Calculated properties

Sr2TiGeO6 in Fm-3m by MACE-MPA-0 (machine-learned potential) => K0 168 GPa
ordered GaTe0.5Se0.25S0.25 in Pm by MACE-MPA-0+D3(BJ) (machine-learned potential) => K0 35 GPa
cubic InP in F-43m by SevenNet-l3i5 (machine-learned potential) => K0 64 GPa; vs expt.: bulk modulus 71.1 GPa
wurtzite CdTe in P63mc by Stillinger-Weber (force field) => K0 43 GPa; vs expt.: CdTe (zincblende, F-43m): bulk modulus 42 GPa
RuNi3GeSi3 in Pm by MACE-MPA-0 (machine-learned potential) => K0 164 GPa
Li in Im-3m by PET-MAD-S 1.6 (machine-learned potential) => K0 12 GPa; vs expt.: bulk modulus 11.6 GPa (isothermal)
FePtPdNi in Pmmm by MACE-MPA-0 (machine-learned potential) => K0 193 GPa
Cu2Ga2HfSnO8 in Imm2 by SevenNet-l3i5 (machine-learned potential) => K0 153 GPa